Simulation summary

Q: What does DFT (r2SCAN) give for tetragonal LaPd9Zr2 [P4/mmm]?
A: The average Bader volume per La atom is 17.8 Å^3, the average Bader volume per Zr atom is 12.6 Å^3 and the average Bader volume per Pd atom is 17.6 Å^3.

Task: estimate the r²SCAN+rVV10 result for K4Au2SbP [Amm2].
Answer: computed energy band gap 1.18 eV

Q: What does DFT (r2SCAN) give for triclinic GeKS5Ta [P-1]?
A: The shortest Ge–S distance is 2.19 Å, the shortest Ta–S distance is 2.30 Å and the shortest K–S distance is 3.30 Å.

Measurements on Ga3AlN4 (alloy, P63mc) find a band gap of 3.95 eV (film, 106 nm, 300 K, spectroscopic ellipsometry).
Q: What does GW (G0W0 from r²SCAN) give for Ga3AlN4 [Pm]?
A: The computed direct band gap is 4.11 eV, the Z_VBM is 0.79, the quasiparticle residue at the bottom of the conduction band is 0.82, the computed band gap including spin-orbit coupling is 4.11 eV and the computed minimum direct band gap with spin-orbit coupling is 4.11 eV.

Q: What does r²SCAN+rVV10 give for monoclinic NaSe2Tl3 [C2/m]?
A: The average Bader volume per Na atom is 10.1 Å^3, the average Bader volume per Tl atom is 34.4 Å^3 and the average Bader volume per Se atom is 36.9 Å^3.

Task: estimate the DFT (r2SCAN) result for tetragonal Ga3PdRh4 [P4/mmm].
Answer: magnetic moment at the Rh site 0.23 μ_B and magnetic moment at the Pd site 0.26 μ_B

Task: estimate the DFT (r2SCAN) result for rhombohedral Ca2GeRh3 [R-3m].
Answer: n(Rh 4d) per atom summed over filled states 8.6, occupied Rh 4d band centre relative to EF -2.16 eV, n(Ge 4s) per atom summed over filled states 1.5, occupied Ge 4s band centre relative to EF -9.32 eV, n(Ge 4p) per atom summed over filled states 3.1 and occupied Ge 4p band centre relative to EF -3.51 eV

Task: estimate the DFT (r2SCAN) result for cubic AuInPdY [F-43m].
Answer: wavelength of the dip in reflectivity 440 nm and R at the reflectance dip 26 %

Q: What does r²SCAN+rVV10 give for triclinic C13H15N3O2 [P-1]?
A: The electron m* at 11° relative to [1−11] is 16 m0 and the electron m* at 9° relative to [011] is 43 m0.

Q: What does r²SCAN+rVV10 give for monoclinic AuSnTe2Tl [P2/c]?
A: The product of resistivity and electron mean free path along the least favourable axis is 488 ×10⁻¹⁶ Ω m².

Q: What does DFT (r2SCAN) give for hexagonal CHfRu [P-62m]?
A: The ħω_p (intraband, unscreened) is 4.13 eV, the minimum unscreened plasma energy over polarizations is 1.82 eV, the energy of the lowest-lying plasmon is 16.34 eV, the percentage of solar radiation absorbed by an opaque slab is 49 %, the visible light transmittance of a 10 nm film is 20 % and the width of the hyperbolic region is 0.39 eV.

Task: estimate the r²SCAN+rVV10 result for Rb3Sc2NpS6 [C2/m].
Answer: effective mass of electrons 0.74 m0

Q: What does DFT (r2SCAN) give for tetragonal CaSrZn2 [P4/mmm]?
A: The volume-normalized absorption cross section of a small nanosphere in water (400–700 nm) is 34 μm²/μm³ and the volume-normalized absorption cross section of a small nanosphere in water (700–1350 nm) is 7.6 μm²/μm³.

Task: estimate the DFT (r2SCAN) result for the 121Sb nuclear gamma resonance (NGR) spectrum of trigonal BiCaO6Sb [P-31c].
Answer: isomer shift (IS) at the Sb site relative to InSb 7.90 mm/s, Sb Mössbauer quadrupole coupling constant e²qQ -1.78 mm/s, EFG Vzz (Sb) 4.07 ×10²¹ V/m² and EFG asymmetry parameter η at the Sb site 0.00

Q: What does r²SCAN+U give for tetragonal CoNa2O4Sr [I-4]?
A: The highest spin moment in any atom-centred sphere is 2.13 μ_B.

Q: What does DFT (r2SCAN) give for tetragonal AsCu4P2Sr [P4/mmm]?
A: The volume-normalized absorption cross section of a small nanosphere in water (400–700 nm) is 11 μm²/μm³ and the volume-normalized absorption cross section of a small nanosphere in water (700–1350 nm) is 11 μm²/μm³.

Q: What does DFT (r2SCAN) give for hexagonal N2SSc4Zn [P-6m2]?
A: The average net Bader charge per Zn atom is -1.32 e, the average net Bader charge per Sc atom is 1.67 e, the average net Bader charge per N atom is -1.98 e and the average net Bader charge per S atom is -1.40 e.

Q: What does DFT (r2SCAN) give for BaPd3Rh4O12 [Im-3]?
A: The N_5d(EF) of Ba in states/(eV·Ba atom) is 0.051, the N_4d(EF) of Pd in states/(eV·Pd atom) is 0.77, the N_4d(EF) of Rh in states/(eV·Rh atom) is 0.71 and the N_2p(EF) of O in states/(eV·O atom) is 0.37.

Q: What does DFT (r2SCAN) give for orthorhombic AlLa6Si2 [Immm]?
A: The average Bader volume per La atom is 29.8 Å^3, the average Bader volume per Al atom is 40.2 Å^3 and the average Bader volume per Si atom is 28.8 Å^3.

Q: What does r²SCAN+rVV10 give for cubic Mg3Po4Zn [P-43m]?
A: The shortest Zn–Po distance is 2.75 Å and the shortest Mg–Po distance is 2.86 Å.

Task: estimate the r²SCAN shifted to the HSE06 gap result for rhombohedral FIN2Sr4 [R-3m].
Answer: computed absorption edge offset above Eg 0.16 eV, direct absorption onset at α = 10 μm⁻¹ 3.10 eV, direct absorption coefficient at 589 nm 0.00 per μm and ideal solar conversion efficiency of a 0.5 micron thick PV cell without phonon-assisted absorption 7.7 %

Task: estimate the DFT (r2SCAN) result for monoclinic Au7Ga2In2 [C2/m].
Answer: E_f -0.17 eV per atom

Q: What does DFT (r2SCAN) give for orthorhombic Ag5Mg4 [Immm]?
A: The reflectivity (450 nm) is 72 %, the reflectivity (550 nm) is 65 %, the reflectivity (633 nm) is 73 % and the reflectivity (650 nm) is 75 %.

In the lab, SiO2 (phase not stated) shows a band gap of 9.0 eV (300 K).
Task: estimate the hybrid DFT (HSE06) result for SiO2 [P213].
Answer: computed energy band gap 7.58 eV